First-principles data

formula; space group; case; theory; remark; result; lab value
strontium fluoroberyllate (SrBeF₄); No. 14; -; r2SCAN meta-GGA; -; net magnetic moment μ 0.0 μB per atom; -
CdSe; Fm-3m; (311) surface; DFT (PBE); perhaps lowered by a distortion; surface formation energy 0.1 J/m2; -
Pb₂OS; No. 129; -; HSE06+D3; -; net magnetic moment μ 0.0 μB per atom; -
1T-niobium disulphide; No. 164; -; optB86b-vdW; -; average volume per atom 19 Å³ per atom; -
N₂/NaF(001) adsorption system at a substrate strain of −2%; -; -; VASP (PBE-D3); -; E_B 0.0784 eV; -
cobalt distannide (CoSn₂); No. 140; -; r2SCAN meta-GGA; -; average volume per atom 18 Å³ per atom; volume = 18.42 Å³/atom (diffraction)
CdTe with 35% CdSe, doped with 10^18.5 cm⁻³ P, grown at 1000 °C with anion share 0.3; -; -; VASP (PBEsol with hybrid band edges); -; "log₁₀ of the hole density in cm⁻³ 16.15; log10 of the number of compensating elementary charges per cm³ 18.42; log₁₀(solubility/cm⁻³) 18.68; chemical-potential supersaturation -0.0688 eV"; -
Ti₄Ni₄Si₇ (100) surface; No. 139; -; r2SCAN meta-GGA; -; molecular H₂ adsorption energy (DFT, r2SCAN) -0.41 eV; -
tetragonal LaPt₂Ge₂ (100) surface; -; -; learned potential, on a structure that it relaxed and DFT didn't; -; "C adsorption energy from a machine-learned potential (structure relaxed with the same potential) 2.79 eV; E_ads(CH₃) from MLIP relaxation 0.49 eV; adsorption energy difference E_ads(C) − E_ads(CH₃) from MLIP relaxations 2.30 eV"; -
KNaLaNbO5; P4/nmm; -; r2SCAN meta-GGA; -; net magnetic moment μ 0.0 μB per atom; -
cubic rubidium cadmium trifluoride; No. 221; -; r2SCAN meta-GGA; -; average volume per atom 17 Å³ per atom; -
PuAs; Fm-3m; -; r2SCAN meta-GGA; -; average volume per atom 26 Å³ per atom; -
Y₂Zr₃C₄; No. 164; -; r2SCAN meta-GGA; -; average volume per atom 16 Å³ per atom; -
Rb2CdHfO4; P2/m; -; r2SCAN meta-GGA; -; "density 6.90 g/cm^3; energy relative to the most stable decomposition products 67 meV atom⁻¹; cohesive energy 4.81 eV per atom"; -
LaPt₂Si₂ (102) surface; No. 129; -; r2SCAN meta-GGA; -; work function Φ 4.0 eV; -
CsRbPtGe; R3m; -; r²SCAN+rVV10; -; E_f -0.2 eV per atom; -